First-principles data

Formula	Space group	Case	Theory	Remark	Calculated E<sub>g</sub> [eV]	experiment
hafnium(IV) telluride (HfTe<sub>2</sub>)	P-3m1	-3% uniaxial strain along [1-100]	optB88-vdW	-	0.0	-
TaWMo<sub>2</sub>Se<sub>8</sub>	P3m1	-	DFT (LDA)	-	0.0	-
α-gallium mononitride	-	+1% uniaxial strain along [1-100]	DFT-PBEsol	-	1.5	unstrained GaN (P63mc): band gap 3.3 eV (298 K)
HCdOCl	P6<sub>3</sub>mc	+2.4% uniaxial strain along [11-20]	PBE0@PBE	-	4.6	-
YLuZr<sub>2</sub>O<sub>7</sub>	Imma	-	r2SCAN0	-	5.1	-
RuIr<sub>3</sub>GeSi<sub>3</sub>	R3	on the lattice of RuCo3GeSi3	DFT-PBEsol	-	0.0	-
CaCu5-type LaNi5	P6/mmm	-	DFT-PBEsol	-	0.0	band gap 0 eV (Haucke compound, a metal, no gap)
RbKH<sub>4</sub>N<sub>2</sub>	Pm	-	DFT-HSE06	-	3.7	-
LiCoF<sub>4</sub>	P2<sub>1</sub>/c	-	AM05	not the ground state	0.0	-
Sn<sub>2</sub>BiTaO<sub>6</sub>	Pmm2	-	DFT (LDA)	-	1.5	-
Hf3Ti2Ga3	P63/mcm	+1.6% biaxial strain in the (0001) plane	DFT-PBE	-	0.0	-
zirconium thallium carbide (Zr<sub>2</sub>TlC)	P6<sub>3</sub>/mmc	-	DFT-PBE	-	0.0	-
K<sub>5</sub>CuSe<sub>3</sub>	P-62m	on the lattice of K5NaSe3	DFT-HSE06	-	1.6	-
Cd<sub>2</sub>Hg<sub>2</sub>S<sub>3</sub>Se	P3m1	-	PBE0	-	1.4	-
KYTi<sub>2</sub>O<sub>6</sub>	P4/mmm	at 6 GPa	HSEsol	-	3.1	-
In<sub>3</sub>GaAl<sub>2</sub>Sb<sub>6</sub>	Cm	-	HSE06@PBE	-	0.7	-
LaAlO3	Imma	+1.2% biaxial strain in the (001) plane	HSE06@PBE	-	5.5	unstrained LaAlO3 (perovskite): band gap 5.6 eV (d-state bandgap)
YAl4BN6	P3m1	at 12 GPa	DFT-PBE	-	2.7	-
Co6PtNi	P-6m2	-1.6% uniaxial strain along [0001]	DFT-PBEsol	-	0.0	-
Zn<sub>3</sub>STe<sub>2</sub>	P3m1	-	LDA+SOC	-	0.0	-
LiNbO3	C2/m	+1% uniaxial strain along [010]	PBE0@PBE	-	6.3	unstrained LiNbO3 (R3c): optical gap 3.81 eV (optical absorption)
RbHgF3	Pm-3m	+2% biaxial strain in the (001) plane	HSE06@PBE	-	2.4	-
alpha-FeSO4	Cmcm	-	HSE03	-	3.5	-
ordered InP<sub>0.5</sub>As<sub>0.5</sub>	P-4m2	-	DFT (LDA)	doubtful: the gap is so narrow that the bands may be crossed or inverted	0.1	-